AM05 predicts that hexagonal HSY (space group P-6m2) (-0.8% biaxial strain in the (11-20) plane) has a mean atomic volume of 14.4 Å3/atom.
PBEsol+DMFT predicts that HRhTe2 (space group Pmn21) has a maximum dynamically screened moment of a d shell in the paramagnetic state of 0.038 μ_B, a max. instantaneous d moment of 1.101 μ_B and a quasiparticle mass enhancement of 1.041.
r2SCAN+D3(BJ)-ATM predicts that double perovskite Ca<sub>2</sub>LaO<sub>6</sub>Ta has an average electronic part of the relative permittivity of 4.150 and a n<sub>∞</sub> (orientational average) of 2.037.
HSE06+D3(BJ) predicts that Hg3Sb2BrCl (space group P1) (remark: doubtful: the cell and its end members may not have kept one structure) has a formation energy referenced to the P-1 phases of Hg<sub>3</sub>Sb<sub>2</sub>Br<sub>2</sub> and Hg<sub>3</sub>Sb<sub>2</sub>Cl<sub>2</sub> of 0.541 meV per atom.
LAK predicts that trigonal CHf<sub>2</sub> (space group P-3m1) has a density of states within about 0.2 eV of the Fermi energy of 0.614 states/eV per atom and a Fermi velocity averaged over the Fermi surface of 3.774 10⁵ m/s.
DFT-r2SCAN predicts that ilmenite-type zinc metastannate (space group R-3) (+3% biaxial strain in the (0001) plane, other dimensions held) has a calculated band gap of 1.81 eV. Experimentally, unstrained ZnSnO3 (R-3) has an optical gap of 3.7 eV (at an unstated temperature, by optical absorption).
DFT-PBEsol predicts that Mg3ZnSe4 (space group Cmmm) (remark: doubtful) has an average electronic part of the relative permittivity of 8.114 and a n<sub>∞</sub> (orientational average) of 2.848.
DFT-r2SCAN predicts that orthorhombic BiInO<sub>4</sub> (space group Cmcm) has a calculated band gap of 0.47 eV.
HISS gives CuNiGe3O8 (space group Cm) (-2.25% biaxial strain in the (100) plane) a highest spin moment of any atom of 1.755 μ_B, a strain energy per atom of 16.26 meV per atom and an average in-plane normal stress (+ tensile, − compressive) of -11.74 GPa.
DFT-r2SCAN predicts that tetragonal O<sub>6</sub>Sc<sub>2</sub>Sr<sub>3</sub> (space group I4/mmm) (+2.4% biaxial strain in the (001) plane) has an average in-plane normal stress (+ tensile, − compressive) of 5.373 GPa.
r2SCAN+D3(BJ) predicts that trigonal S<sub>3</sub>SiTl (space group P-31m) (+1.5% biaxial strain in the (0001) plane) (remark: without LO-TO splitting) has an ω<sub>max</sub>(Γ) of 527 cm-1.
r2SCAN+D3(BJ) predicts that cubic Cd<sub>6</sub>HfO<sub>8</sub> (space group Fm-3m) has a CBM effective mass of 0.21 m_0.
DFT-PBEsol gives hexagonal CaZnOS (calcium zinc oxysulfide) (space group P6<sub>3</sub>mc) (-1.5% uniaxial strain along [11-20]) a mean atomic volume of 16.8 Å3/atom.
BEEF-vdW gives Cu3Au-type Ir<sub>3</sub>V (at 6 GPa) a mean atomic volume of 13.9 Å3/atom. Experimentally, Ir3V (Pm-3m) at ambient pressure has a volume of 13.83 Å³/atom (diffraction).
GAM gives Zr2Ti3VC6 (space group P4/mmm) a mean atomic volume of 10.9 Å3/atom.
DSH predicts that monoclinic AgP<sub>2</sub> (silver diphosphide) (space group P2<sub>1</sub>/c) (+2% biaxial strain in the (100) plane) has a calculated min. direct gap of 1.419 eV.
DFT-HSE06 predicts that orthorhombic Be<sub>3</sub>CdS<sub>3</sub>Se (space group Pmm2) has a calculated band gap of 3.55 eV.
DFT-HSE06 gives orthorhombic IrRuY (space group Imma) (-3% biaxial strain in the (001) plane) a calculated band gap of 0.00 eV.
DFT-r2SCAN predicts that orthorhombic LuO<sub>3</sub>Y (space group Pnma) has a frequency of the lowest Γ-point optical mode (negative values denote imaginary frequencies) of -60.03 cm-1, an average electronic part of the relative permittivity of 4.135 and a n<sub>∞</sub> (orientational average) of 2.034.
PET-MAD-S 1.6 (machine-learned potential) predicts that trigonal BaLaP<sub>2</sub>Pd<sub>2</sub> (space group P-3m1) (at 1.5 GPa) (remark: without LO-TO splitting) has an ω<sub>max</sub>(Γ) of 237 cm-1.
HSE06+D3(BJ) gives trigonal HfSn<sub>2</sub>Te<sub>6</sub> (space group P-3m1) (+2% biaxial strain in the (0001) plane, other dimensions held) a calculated band gap of 0.00 eV.
DFT (LDA) gives Li3TaSSe3 (space group R3m) (remark: doubtful) a CBM effective mass of 1.23 m_0.
DFT-PBEsol predicts that tetragonal Mo<sub>5</sub>Pt<sub>2</sub>Ta (space group P-4m2) has a heat of formation of -0.19 eV atom⁻¹.
DFT-HSE06 predicts that tetragonal GaInTe<sub>2</sub> (space group I4/mcm) (-1% uniaxial strain along [100]) has a mean atomic volume of 30.5 Å3/atom.